Benchmark for MgNi3C (Pm-3m)

Lattice constant a: calculated: vdW-DF3-opt2 3.797 Å; rev-vdW-DF2 3.802 Å; PBE0 3.774 Å; HSEsol 3.745 Å; BLYP 3.867 Å; HSE 3.777 Å; vdW-DF-cx 3.786 Å; LDA 3.732 Å; GGA-PBEsol 3.773 Å; optB88-vdW 3.816 Å; LAK 3.83 Å; revTPSS 3.776 Å; r²SCAN 3.782 Å; optB86b-vdW 3.798 Å | experiment: 3.812 Å (powder); 3.811 Å (cubic antiperovskite); 3.806 Å (cubic antiperovskite, powder); 3.811 Å (295 K, time-of-flight neutron powder diffraction)
Plasma energy: calculated: GGA-PBEsol 3.365 eV; r2SCAN+rVV10 3.467 eV; r²SCAN 3.473 eV; GGA-PBE 3.279 eV | experiment: 2.11 eV (polycrystal, 300 K, Drude-Lorentz fit to infrared conductivity)
Debye temperature: calculated: BEEF-vdW 429 K; revPBE+D3 460 K; OFR2 430 K; optB88-vdW 412 K; BLYP 381 K; vdW-DF2 351 K; GGA-PBE 431 K; revPBE 427 K; rVV10 411 K; optB86b-vdW 432 K; rev-vdW-DF2 428 K; LDA 455 K; vdW-DF3-opt2 429 K; GGA-PBEsol 450 K | experiment: 284 K (calorimetric, T³ term of the low-temperature heat capacity); 287 K (cubic anti-perovskite)
Band gap: calculated: RPBE 0.00 eV; HSE 0.00 eV; AM05 0.00 eV; r²SCAN 0.00 eV; vdW-DF2 0.00 eV; GGA-PBE 0.00 eV; PW91 0.00 eV; LDA 0.00 eV; PBE+SOC 0.00 eV; LDA (VWN) 0.00 eV; GGA-PBEsol 0.00 eV; SCAN 0.00 eV; LAK 0.00 eV; WC 0.00 eV | experiment: 0 eV (perovskite, a metal, no gap)
Bulk modulus: calculated: r²SCAN 188 GPa; GGA-PBEsol 194 GPa; LDA 212.4 GPa; PET-OMAD-S (machine-learned potential) 183.8 GPa; MACE-MPA-0 (machine-learned potential) 167 GPa; GGA-PBE 174.3 GPa | experiment: 156.9 GPa (powder, synchrotron XRD in a diamond anvil cell to 32 GPa)